DFT results

weissbergite (thallium antimony sulfide) [P-1, triclinic]
functional: r2SCAN+rVV10
volume per atom: 26.7 Å³ per atom
experimental value: volume = 26.66 Å³/atom (diffraction)

La2ZrS5 [Pnma]
functional: HSE06+D3
lattice constant a: 11.248 angstrom
b-axis lattice constant: 8.153 angstrom
cell parameter along the c axis: 7.266 angstrom
experimental value: a = 11.478, b = 8.201, c = 7.38 Å (100 K, diffraction, on the paper's own axes)

L12 AlZr3
functional: PBE+D3
Zr spin magnetic moment ms: 0.00 μB

chromium(III) sulfate [R-3, rhombohedral]
functional: HSE06+D3
remark: D3 may have made this false; in its own antiferromagnetic order
magnetic moment: 0.00 Bohr magnetons per atom

hexagonal perovskite Ba5Nb4O15
functional: PBE
volume per atom: 14.7 Å³ per atom
experimental value: volume = 14.28 Å³/atom (298 K, diffraction)

vanadium(III) chloride [R-3, rhombohedral]
functional: BLYP
remark: it relaxed far from the starting structure
lattice constant a: 6.378 angstrom
cell parameter along the c axis: 31.850 angstrom
experimental value: a = 6.01 Å (FeCl3 type, X-ray powder diffraction)

CuAlTe2 [I-42d]
functional: r2SCAN+rVV10
lattice constant a: 6.014 angstrom
cell parameter along the c axis: 11.955 angstrom
experimental value: a = 5.976, c = 11.8 Å (chalcopyrite, 298 K)

scheelite-type lead molybdate
functional: RPBE
remark: the highest of several in any direction
Γ-point LO phonon wavenumber: 852 1/cm

zinc-blende ZnS
functional: vdW-DF2
remark: without LO-TO splitting
top zone-centre optical mode: 235 1/cm
experimental value: highest zone-centre phonon = 278 cm⁻¹ (at 16 K, by Raman scattering)

Bi2O2Se [I4/mmm]
functional: PBE
volume per atom: 19.1 Å³ per atom
experimental value: volume = 18.49 Å³/atom (diffraction)

rhombohedral S [R-3]
functional: PBEsol
longitudinal acoustic velocity (vL): 2.71 km s⁻¹
shear wave velocity: 1.67 km s⁻¹
TD: 178 K
experimental value: S (α, orthorhombic, Fddd): Debye temperature = 527 K (298 K)

perovskite potassium magnesium fluoride, structure from r2SCAN relaxation
functional: r2SCAN with independent particles and r2SCAN's gap, at 589 nm
refractive index n: 1.44
linear birefringence: 0.000
experimental value: refractive index = 1.392 (at 589 nm)

normal spinel magnesium aluminate, structure from r2SCAN relaxation
functional: B3LYP
calculated electronic band gap: 7.67 eV

wolframite-type manganese molybdate [P2/c, monoclinic]
functional: PBE
volume per atom: 11.3 Å³ per atom
experimental value: MnMoO4 (C2/m): volume = 14.23 Å³/atom (diffraction)

cesium tin iodide [Pnma, orthorhombic]
functional: r2SCAN+rVV10
remark: it relaxed far from the starting structure
volume per atom: 45.5 Å³ per atom
experimental value: volume = 43.59 Å³/atom (300 K, diffraction)

Nb5Ga3 intermetallic [I4/mcm, tetragonal], structure from r2SCAN relaxation
functional: RPA
energy of cohesion: 5.78 eV atom⁻¹